Calculated properties

Task: estimate the r2SCAN result for Cd2Si3Se7S (Cm, #8).
Answer: shear modulus 6 GPa and Young's modulus 17 GPa

Task: estimate the rev-vdW-DF2 result for GeSeS (Pmmn, #59).
Answer: net magnetic moment 0.00 μB per atom

Q: What does r2SCAN+rVV10 give for Li3PbBi3ZnCl16 (P-4, #81)?
A: The density is 4.32 g/cm³ and the cohesive energy is 3.06 eV/atom.

Q: What does G0W0 from r2SCAN give for tetragonal WSi2 (I4/mmm, #139)?
A: The lifetime of electrons at 2 eV by G0W0 is 26.1 fs, the inelastic mean free path of electrons at 2 eV by G0W0 is 18.0 nm, the inelastic mean free path of electrons at 5 eV by G0W0 is 4.1 nm, the lifetime of holes at 2 eV by G0W0 is 23.8 fs and the inelastic mean free path of holes at 2 eV by G0W0 is 12.5 nm.

Task: estimate the r2SCAN result for SrCr2O4 (Pnma, #62).
Answer: volume 10.9 Å³ per atom
Experiment gives SrCr2O4 (Pmmn) a volume of 12.51 Å³/atom (diffraction).

Task: estimate the r2SCAN+rVV10 result for RbLaIn4I8 (I-4, #82).
Answer: bulk modulus 17 GPa

Task: estimate the r2SCAN result for YNbO3 (Pca21, #29).
Answer: electronic permittivity by r2SCAN 6.94

Q: What does r2SCAN+rVV10 give for a (10-1)-oriented surface of Cs3AlBi2 (C2/m, #12)?
A: The surface energy is 0.24 J/m².

Task: estimate the HSE06 result for InBO2 (P-6m2, #187).
Answer: calculated band gap 0.92 eV

Q: What does r2SCAN give for a (111)-oriented surface of ScMnPd2 (P4/mmm, #123)?
A: The work function is 3.63 eV.

Q: What does r2SCAN give for BeAlAsTe (R3m, #160)?
A: The density is 4.33 g/cm³ and the energy above competing phases is 17 meV/atom.

Q: What does HSE06+D3 give for Li2Mg2S3 (R-3m, #166)?
A: The volume is 15.5 Å³ per atom.